TeAsI (P21/m) by evGW@r2SCAN → calculated smallest direct gap 1.435 eV
monoclinic cesium aluminum sulfide (CsAlS$_{2}$) (C2/c, No. 15) by HSE06 → calculated smallest direct gap 4.516 eV, shear modulus (Hill average) 7.69 GPa, Young's modulus (Hill average) 19.81 GPa, Poisson's ratio (Hill average) 0.288, longitudinal speed of sound in a polycrystal 2.977 km/s, transverse speed of sound in a polycrystal 1.624 km/s
trigonal GeSc$_{4}$Se$_{7}$ (P$\bar{3}$m1, No. 164) by HSE06 → calculated smallest direct gap 1.943 eV
orthorhombic barium gold phosphide (BaAu$_{2}$P$_{4}$) (Fddd, No. 70), at p = 6 GPa by PBEsol → calculated smallest direct gap 0.652 eV
monoclinic Ba$_{3}$V$_{2}$O$_{8}$ (barium orthovanadate) (C2/m, No. 12) by HSE06 → calculated smallest direct gap 5.623 eV; vs experimental value: Ba3V2O8 (R-3m): band gap = 3.8 eV (powder, diffuse reflectance)
monoclinic Al$_{2}$SeSCl$_{2}$ (Pm, No. 6), ε_[010] = +1.2%, uniaxial by r2SCAN+D3(BJ) → calculated smallest direct gap 4.082 eV
monoclinic Si$_{2}$H$_{2}$Cl$_{4}$ (P2$_{1}$/c, No. 14), at p = 6 GPa by HISS → calculated smallest direct gap 6.155 eV
monoclinic Sr$_{5}$N$_{2}$Se$_{2}$ (C2/m, No. 12), at p = 4 GPa by GLLB-SC → calculated smallest direct gap 2.708 eV